Calculated properties

rhombohedral Ga3InP4 in R3m, -2.4% axial strain in the [1-100] direction | PET-OMat-S (machine-learned potential) | strain energy E_s 4.363 meV atom⁻¹ | uniaxial stress σ (positive in tension) -2.619 GPa
GeSi3C in R3m, +1.2% biaxial strain in the (0001) plane | PBE | length of lattice vector a 3.651 Å | unit-cell parameter c 44.97 Å | crystal density 3.242 g/cm³ | mean nearest-neighbour distance 2.143 Å | d_min(Si–first shell) 1.911 Å | maximum distance from Si to its first-shell neighbors 2.430 Å
rhombohedral AsBrCdHg in R3m, -3.6% strain along [0001], no Poisson relaxation | HSEsol | calculated energy gap 0.00 eV
rhombohedral GeLi2O6Te in R3 | PBE (remark: doubtful) | hole effective mass (harmonic mean over directions) 2.144 m0
cubic ClI3K4 in Pm-3m | PBE | electron effective mass m* 0.37 m0
w-boron nitride, +0.8% isotropic strain within the (11-20) plane | GW (G₀W₀@PBE) | calculated lowest direct bandgap 10.19 eV [measured: BN (hexagonal (h-BN), P63/mmc): smallest direct gap = 6.45 eV (film, doped, 300 K, photocurrent excitation spectroscopy)]
hexagonal MoS2Te2V in P-6m2 | r²SCAN+rVV10 | cell volume per atom 21.5 Å³ per atom
InB2As3 in Fmm2 | LDA | ΔH_f 0.48 eV/atom
trigonal Lu2O9Sc3Y in P3m1, +1.5% isotropic strain within the (0001) plane | r2SCAN | electron effective mass m* 1.45 m0
monoclinic Al4S3Se3 in P2/m, +1.5% axial strain in the [100] direction | MACE-MPA-0+D3(BJ) (machine-learned potential) | strain energy E_s 1.495 meV atom⁻¹ | uniaxial stress σ (positive in tension) 1.579 GPa
Ta2CoNiSi2 in R3m | PBEsol | DOS near E_F (about ±0.2 eV) 0.508 states/eV per atom
Cd2ClP, two-dimensional (2D) nanosheet, +1.6% in-plane uniaxial strain perpendicular to the shortest lattice vector | PET-MAD-S 1.6+D3(BJ) (machine-learned potential) | strain energy E_s 0.878 meV atom⁻¹ | 2D uniaxial stress σ (positive in tension) 0.484 N/m
monoclinic CdO2Sn in Pm, fixed MgSnO2 cell | PBE+D3(BJ) | mean nearest-neighbour distance 2.100 Å | mean distance between the cadmium site and the 4 closest atoms 2.269 Å
Sr2HfRuO6 in P4/mcc | PBEsol (remark: doubtful: it includes the strain energy of another functional's geometry) | energy relative to the ordered I4/m structure 17.41 meV atom⁻¹
rhombohedral GaInO6Sc2 in R3, +0.5% isotropic strain within the (0001) plane | LDA | electron effective mass m* 0.44 m0
orthorhombic Fe2O4Pb in Ama2 | MACE-MPA-0 (machine-learned potential) (remark: not the ground state) | cell volume per atom 16.7 Å³ per atom
15R-silicon carbide | PBEsol | cell volume per atom 10.3 Å³ per atom [measured: SiC (P3m1): volume = 10.33 Å³/atom (diffraction)]
MgSiO3 in R32 | LDA (remark: doubtful: it includes the strain energy of another functional's geometry) | ΔH_f -3.07 eV/atom [measured: MgSiO3 (I): formation enthalpy = -1548.9 kJ/mol (298.15 K, HF solution calorimetry)]
vanadium disulfide, two-dimensional (2D) nanosheet | r2SCAN (remark: doubtful) | magnetic moment 0.34 μB per atom
monoclinic Li5O5Sb in C2/m, +3% strain along [001], no Poisson relaxation | PBEsol | electron effective mass m* 0.53 m0
WMoSe3Te, sheet, +1.5% uniaxial strain along a shortest lattice vector, other dimensions held | PET-OMat-S (machine-learned potential) | strain energy E_s 2.232 meV atom⁻¹ | 2D uniaxial stress σ (positive in tension) 1.419 N/m
HfSSe in C2/m | optB88-vdW | hole effective mass (harmonic mean over directions) 0.329 m0
tetragonal FeMnNiPt in P4mm | PET-OMat-S (machine-learned potential) | min. optical phonon freq. at Γ (imag. as negative) 100.5 cm-1
tetragonal AsBeLi in P4/nmm, +1% axial strain in the [100] direction | PET-OMat-S (machine-learned potential) | cell volume per atom 14.6 Å³ per atom [measured: unstrained AsBeLi (P4/nmm): volume = 14.57 Å³/atom (diffraction)]